Computed values

## Cu2InBTe4 (space group I-4)
PBEsol results
calculated band gap: 0.70 eV

## Al3Se2S (space group P3m1)
LDA results
calculated band gap: 1.02 eV

## C<sub>8</sub>H<sub>6</sub>N<sub>2</sub>O<sub>2</sub>S<sub>4</sub> (space group P-1), 1.5 GPa
r2SCAN+rVV10 results
calculated band gap: 1.18 eV

## zircon-type scandium vanadate (space group I4<sub>1</sub>/amd), -2.4% uniaxial strain parallel to [001]
vdW-DF3-opt2 results
calculated band gap: 2.64 eV
experiment: unstrained ScVO4 (I41/amd): optical gap 3.49 eV (77 K, lowest band of the luminescence excitation spectrum)

## SrPtP<sub>6</sub> (space group C2/m)
HSE06 results
calculated band gap: 0.87 eV

## rhombohedral Ag2WBr6 (space group R-3), (0001) plane strained biaxially by +0.75%
r2SCAN-L results
calculated band gap: 0.00 eV

## ZrNi<sub>2</sub>Si<sub>2</sub> (space group I4/mmm)
HSE06 results
calculated band gap: 0.00 eV

## KUF<sub>6</sub> (space group R-3)
HSE06 results
calculated band gap: 4.34 eV

## Ti3SeTe5 (space group P3m1)
HSE06+D3(BJ) results
calculated band gap: 0.00 eV

## Ru<sub>4</sub>PtNi (space group Pm), Pm configuration
HSE06 results
calculated band gap: 0.00 eV

## BaMnAs<sub>2</sub>O<sub>8</sub> (space group C2/m)
HSE06 results
calculated band gap: 3.11 eV

## RbBrI6 (space group R-3m), on the lattice of KBrI6
HSE06 results
calculated band gap: 1.92 eV

## MgGaAlSe<sub>2</sub>TeS (space group P1)
LDA results
calculated band gap: 1.77 eV

## NaHS (sodium hydrosulfide) (space group Pmc2<sub>1</sub>)
DD-r2SCANH results
calculated band gap: 6.03 eV

## ZrTiSi (space group P-62m)
HSE06 results
calculated band gap: 0.00 eV

## Nb<sub>2</sub>Ni<sub>5</sub>Pd<sub>5</sub> (space group Pmmm)
r2SCAN results
calculated band gap: 0.00 eV

## Pb<sub>3</sub>SnSe<sub>3</sub>Te (space group Amm2), ε<sub>biax</sub> = -2% in the (001) plane
LDA results
calculated band gap: 0.00 eV

## ZrHfSnSe<sub>6</sub> (space group P3m1)
PBEsol0 results
calculated band gap: 1.69 eV

## Kr (krypton) (space group P6<sub>3</sub>/mmc)
HSE06+D3 results
calculated band gap: 8.65 eV
experiment: Kr (solid, Fm-3m): band gap 11.61 eV

## Ga2In3N5 (space group I4/mmm)
WC results
calculated band gap: 0.00 eV

## AlSe<sub>2</sub> (space group P1)
PBEsol+D3(BJ) results
calculated band gap: 1.02 eV

## C<sub>10</sub>H<sub>8</sub>N<sub>2</sub> (space group P2<sub>1</sub>/c), 4.5 GPa
r2SCANh results
calculated band gap: 3.72 eV

## Hf2TiSiC4 (space group P3m1), P3m1 order with 10% unlike pairs
GW (G0W0@HSE06) results
calculated band gap: 1.35 eV

## TaTi<sub>2</sub>Se<sub>6</sub> (space group C2/m), under biaxial strain of -3.6% in the (001) plane, other dimensions fixed
HSE06+D3(BJ) results
calculated band gap: 0.00 eV

## MgCd<sub>2</sub>Sn<sub>2</sub>S<sub>5</sub> (space group R-3m), cell parameters taken from MgCd<sub>2</sub>Sn<sub>2</sub>Se<sub>5</sub>
HSE06 results
calculated band gap: 1.13 eV

## RuTi<sub>2</sub>O<sub>6</sub> (space group P312), ε<sub>biax</sub> = +1.5% in the (0001) plane
BLYP results
calculated band gap: 0.00 eV

## MnSn<sub>2</sub> (manganese distannide) (space group I4/mcm)
WC results
calculated band gap: 0.00 eV

## BaK<sub>2</sub>GeSSe<sub>3</sub> (space group P1)
GW (G0W0@r2SCAN) results
calculated band gap: 3.72 eV

## Mo<sub>3</sub>Se<sub>4</sub>Te<sub>2</sub> (space group P-6m2)
PBEsol+SOC results
calculated band gap: 0.56 eV

## AlNbO<sub>4</sub> (aluminum niobate) (space group Cmcm)
DD-RSH-CAM results
calculated band gap: 6.69 eV

## Sn<sub>2</sub>GeSi<sub>5</sub> (space group P1)
HSE12 results
calculated band gap: 0.94 eV

## Al<sub>8</sub>PAs<sub>5</sub>Sb<sub>2</sub> (space group R3m), ε<sub>biax</sub> = +1% in the (11-20) plane
HSE06 results
calculated band gap: 1.06 eV